Calculations on GeSn4C (space group Imm2) with PET-MAD-S 1.6 (machine-learned potential) yield a Voigt–Reuss–Hill shear modulus of 23.86 GPa and an E_VRH of 63.20 GPa.
With GGA-PBEsol, we obtain for PbSi2C3 (space group I-4m2) a Voigt–Reuss–Hill shear modulus of 120.5 GPa, an E_VRH of 293.8 GPa, an elastic stiffness constant C11 of 378.9 GPa, an elastic stiffness constant C12 of 36.76 GPa and an elastic stiffness constant C13 of 116.2 GPa.
With optB88-vdW, we obtain for AgAuTe (space group Cmcm) (remark: doubtful: it relaxed to a cell whose proportions differ from the given one's by over 8%) a Voigt–Reuss–Hill shear modulus of 15.77 GPa, an E_VRH of 41.99 GPa, a ν (Hill average) of 0.331, a longitudinal acoustic velocity (polycrystalline average) of 2.556 km/s, a speed of sound (shear waves, polycrystal) of 1.284 km/s and an elastic-constant Debye temperature TD of 146.6 K.
Calculations on HfRu2IrO8 (space group Pmmm) with MACE-MPA-0 (machine-learned potential) yield a Voigt–Reuss–Hill shear modulus of 68.79 GPa and an E_VRH of 186.9 GPa.
With SevenNet-0 (machine-learned potential), we obtain for TiTaMo2 (space group Imm2) a Voigt–Reuss–Hill shear modulus of 37.41 GPa, an E_VRH of 105.9 GPa, a ν (Hill average) of 0.415, a longitudinal acoustic velocity (polycrystalline average) of 4.932 km/s, a speed of sound (shear waves, polycrystal) of 1.881 km/s and an elastic-constant Debye temperature TD of 249.4 K.
Calculations on Pt4Au3 (space group R3m) with EAM (force field) yield a Voigt–Reuss–Hill shear modulus of 34.63 GPa, an E_VRH of 96.81 GPa, an elastic stiffness constant C11 of 221.4 GPa, an elastic stiffness constant C12 of 138.7 GPa, an elastic stiffness constant C13 of 117.3 GPa and an elastic stiffness constant C33 of 231.1 GPa.
Calculations on Ta3Cu (space group Pm-3m) with PET-OMat-S (machine-learned potential) yield a Voigt–Reuss–Hill shear modulus of 26.33 GPa, an E_VRH of 75.28 GPa, an elastic stiffness constant C11 of 179.1 GPa, an elastic stiffness constant C12 of 178.5 GPa, an elastic stiffness constant C44 of 86.31 GPa and a ν (Hill average) of 0.430.
With PET-OMat-S (machine-learned potential), we obtain for TaCr5N6 (space group Cm) a Voigt–Reuss–Hill shear modulus of 166.8 GPa and an E_VRH of 429.4 GPa.
Calculations on ordered CuIn0.5Ga0.5O2 (space group P2/m) with GGA-PBEsol yield a Voigt–Reuss–Hill shear modulus of 47.18 GPa and an E_VRH of 128.0 GPa.
Calculations on B2NP (space group P-6m2) with GFN1-xTB (tight binding) (remark: doubtful: it relaxed to a cell whose proportions differ from the given one's by over 8%) yield a Voigt–Reuss–Hill shear modulus of 18.13 GPa, an E_VRH of 51.49 GPa, an elastic stiffness constant C11 of 402.7 GPa, an elastic stiffness constant C12 of 392.1 GPa, an elastic stiffness constant C13 of 12.01 GPa and an elastic stiffness constant C33 of 30.65 GPa.
With PET-MAD-S 1.6+D3(BJ) (machine-learned potential), we obtain for rock-salt MgS (space group Fm-3m) a Voigt–Reuss–Hill shear modulus of 58.33 GPa, an E_VRH of 142.5 GPa, a ν (Hill average) of 0.222, a longitudinal acoustic velocity (polycrystalline average) of 7.770 km/s, a speed of sound (shear waves, polycrystal) of 4.647 km/s and an elastic-constant Debye temperature TD of 591.7 K.
With PET-MAD-S 1.6+D3(BJ) (machine-learned potential), we obtain for HfSnI8 (space group P2) a Voigt–Reuss–Hill shear modulus of 8.05 GPa, an E_VRH of 19.95 GPa and a ν (Hill average) of 0.239.
With PET-MAD-S 1.6+D3(BJ) (machine-learned potential), we obtain for Sb2Te3 (space group Pnma) a Voigt–Reuss–Hill shear modulus of 9.08 GPa, an E_VRH of 23.83 GPa and a ν (Hill average) of 0.311. In the lab, Sb2Te3 (R-3m) shows a shear modulus of 18 GPa (polycrystal, 300 K, resonant ultrasound) and a Young's modulus of 45 GPa (polycrystal, 300 K, resonant ultrasound).
With PET-OMat-S (machine-learned potential), we obtain for KGdIr2Se6 (space group P4/mmm) a Voigt–Reuss–Hill shear modulus of 18.27 GPa, an E_VRH of 50.91 GPa, an elastic stiffness constant C11 of 106.0 GPa, an elastic stiffness constant C12 of 56.77 GPa, an elastic stiffness constant C13 of 64.24 GPa and an elastic stiffness constant C33 of 140.9 GPa.
With MACE-MPA-0 (machine-learned potential), we obtain for PtPd2CoSi4 (space group Pm) a Voigt–Reuss–Hill shear modulus of 69.72 GPa and an E_VRH of 183.0 GPa.
With rigid-ion Morse (force field), we obtain for ScAlO3 (space group R32) (R3 order with 29% unlike pairs) a Voigt–Reuss–Hill shear modulus of 100.1 GPa, an E_VRH of 263.4 GPa, a highest zone-center phonon frequency of the computed cell of 854.5 cm⁻¹, a total energy with respect to the R3c-ordered phase of 0.600 meV per atom, a ν (Hill average) of 0.316 and a longitudinal acoustic velocity (polycrystalline average) of 9.694 km/s. In experiments on ScAlO3 (perovskite, Pnma), the shear modulus is 140 GPa (isotropic aggregate value) and the longitudinal speed of sound is 10.08 km/s (isotropic aggregate).
Calculations on NbWSi4 (space group F222) with PET-MAD-S 1.6 (machine-learned potential) yield a Voigt–Reuss–Hill shear modulus of 135.2 GPa and an E_VRH of 327.3 GPa.
With PET-OMat-S+D3(BJ) (machine-learned potential), we obtain for TlGaSeTe (space group P-6m2) a Voigt–Reuss–Hill shear modulus of 15.43 GPa, an E_VRH of 38.96 GPa, an elastic stiffness constant C11 of 58.61 GPa, an elastic stiffness constant C12 of 19.57 GPa, an elastic stiffness constant C13 of 11.75 GPa and an elastic stiffness constant C33 of 46.26 GPa.
Calculations on KAsO2 (space group R-3m) with MACE-MPA-0 (machine-learned potential) yield a Voigt–Reuss–Hill shear modulus of 45.46 GPa, an E_VRH of 114.5 GPa, an elastic stiffness constant C11 of 166.8 GPa, an elastic stiffness constant C12 of 55.25 GPa, an elastic stiffness constant C13 of 41.14 GPa and an elastic stiffness constant C33 of 119.1 GPa.
With PET-MAD-S 1.6 (machine-learned potential), we obtain for RbLaAl2Ge2 (space group Pmm2) a Voigt–Reuss–Hill shear modulus of 35.70 GPa and an E_VRH of 87.41 GPa.
Calculations on HfMoN2 (space group P-3m1) with PET-OMat-S (machine-learned potential) yield a Voigt–Reuss–Hill shear modulus of 155.1 GPa, an E_VRH of 391.4 GPa, an elastic stiffness constant C11 of 411.2 GPa, an elastic stiffness constant C12 of 115.2 GPa, an elastic stiffness constant C13 of 237.2 GPa and an elastic stiffness constant C33 of 573.4 GPa.
With PET-OMat-S (machine-learned potential), we obtain for ordered Cd0.6Hg0.4S0.4Te0.6 (space group Cm) a Voigt–Reuss–Hill shear modulus of 14.17 GPa and an E_VRH of 37.89 GPa.
Calculations on CdSnS2 (space group R-3m) with GGA-PBE yield a Voigt–Reuss–Hill shear modulus of 26.66 GPa, an E_VRH of 70.00 GPa, an elastic stiffness constant C11 of 99.87 GPa, an elastic stiffness constant C12 of 46.31 GPa and an elastic stiffness constant C13 of 45.73 GPa.
With PBE+U, we obtain for Li2ZrWO6 (space group P4/m) a Voigt–Reuss–Hill shear modulus of 81.79 GPa, an E_VRH of 203.9 GPa, an elastic stiffness constant C11 of 205.4 GPa, an elastic stiffness constant C12 of 101.2 GPa and an elastic stiffness constant C13 of 47.08 GPa.
Calculations on WHf3O8 (space group C2/m) with MACE-MPA-0 (machine-learned potential) yield a Voigt–Reuss–Hill shear modulus of 78.38 GPa, an E_VRH of 208.7 GPa, a ν (Hill average) of 0.331, a longitudinal acoustic velocity (polycrystalline average) of 5.800 km/s, a speed of sound (shear waves, polycrystal) of 2.913 km/s and an elastic-constant Debye temperature TD of 417.0 K.
With GFN1-xTB (tight binding), we obtain for 3R-WS2 (remark: doubtful: it relaxed to a cell whose proportions differ from the given one's by over 8%) a Voigt–Reuss–Hill shear modulus of 38.57 GPa, an E_VRH of 95.88 GPa, an elastic stiffness constant C11 of 207.3 GPa, an elastic stiffness constant C12 of 39.99 GPa and an elastic stiffness constant C13 of 15.36 GPa. In experiments on WS2 (P63/mmc), the Young's modulus is 302.4 GPa (monolayer).
Calculations on In6P5As (space group P-4m2) with SevenNet-0 (machine-learned potential) yield a Voigt–Reuss–Hill shear modulus of 27.97 GPa, an E_VRH of 71.94 GPa, an elastic stiffness constant C11 of 97.85 GPa, an elastic stiffness constant C12 of 33.13 GPa, an elastic stiffness constant C13 of 39.12 GPa and an elastic stiffness constant C33 of 85.59 GPa.
With GGA-PBEsol, we obtain for Ba3ZrSn2O9 (space group P-3m1) a Voigt–Reuss–Hill shear modulus of 95.55 GPa, an E_VRH of 238.1 GPa, an elastic stiffness constant C11 of 281.5 GPa, an elastic stiffness constant C12 of 91.58 GPa and an elastic stiffness constant C13 of 95.48 GPa.
Calculations on ordered In0.75Ga0.25Se (space group Pm) with PET-MAD-S 1.6+D3(BJ) (machine-learned potential) yield a Voigt–Reuss–Hill shear modulus of 17.00 GPa, an E_VRH of 43.15 GPa and a ν (Hill average) of 0.269.
Calculations on CaMg2AsBi (space group P3m1) with PET-OMAD-S (machine-learned potential) yield a Voigt–Reuss–Hill shear modulus of 26.87 GPa, an E_VRH of 66.46 GPa, an elastic stiffness constant C11 of 80.08 GPa, an elastic stiffness constant C12 of 30.97 GPa, an elastic stiffness constant C13 of 24.35 GPa and an elastic stiffness constant C33 of 63.19 GPa.
Calculations on B3NPAs (space group P3m1) with PET-OMAD-S (machine-learned potential) yield a Voigt–Reuss–Hill shear modulus of 111.8 GPa, an E_VRH of 277.1 GPa, an elastic stiffness constant C11 of 287.0 GPa, an elastic stiffness constant C12 of 130.3 GPa, an elastic stiffness constant C13 of 76.27 GPa and an elastic stiffness constant C33 of 466.2 GPa.
Calculations on Pt2GeSi (space group P21/c) with MACE-MPA-0 (machine-learned potential) yield a Voigt–Reuss–Hill shear modulus of 51.25 GPa, an E_VRH of 139.3 GPa, a ν (Hill average) of 0.359, a longitudinal acoustic velocity (polycrystalline average) of 4.284 km/s, a speed of sound (shear waves, polycrystal) of 2.008 km/s and an elastic-constant Debye temperature TD of 266.9 K.